LAK run on MoTi₃NbN₅ (I4mm, No. 107) finished: formation energy = -1.33 eV/atom
SevenNet-0 (machine-learned potential) run on TaCrCN (Pmm2, No. 25) finished: formation energy = -0.30 eV/atom
DFT-LDA run on ZrTaSi₂ (Pmmm, No. 47) finished: formation energy = -0.43 eV/atom
PET-MAD-S 1.6+D3(BJ) (machine-learned potential) run on ordered In₀.₁₂₅Ga₀.₈₇₅P (P3m1, No. 156) finished: formation energy = -0.47 eV/atom
GGA-PBEsol run on NiTa₂ (Fm3̄m, No. 225) finished: formation energy = 0.36 eV/atom
PET-OMat-S (machine-learned potential) run on Hg₂Mg₅S₆Te (R3m, No. 160) finished: formation energy = -0.94 eV/atom
r²SCAN+D3(BJ)+SOC run on ScBAs₂ (Cm, No. 8) (remark: doubtful: it includes the strain energy of another functional's geometry) finished: formation energy = -0.52 eV/atom
GGA-PBE run on InBe₄Au₃ (R3, No. 146) finished: formation energy = 0.02 eV/atom
MACE-MPA-0+D3(BJ) (machine-learned potential) run on ordered HfS₀.₅Se₁.₅ (P3m1, No. 156) finished: formation energy = -1.46 eV/atom
MACE-MPA-0 (machine-learned potential) run on Hf₃SiO₈ (Immm, No. 71) finished: formation energy = -3.37 eV/atom
GGA-PBEsol run on ilmenite LN (remark: doubtful: it includes the strain energy of another functional's geometry) finished: formation energy = -2.53 eV/atom [experiment: LiNbO3 (rhombohedral, R3c): formation enthalpy = -1342 kJ/mol, or -2.782 eV/atom (powder, 298 K, oxide melt solution calorimetry with thermochemical cycle)]
PET-MAD-S 1.6 (machine-learned potential) run on MgCdHgTe3 (P3m1) finished: formation energy = -0.63 eV/atom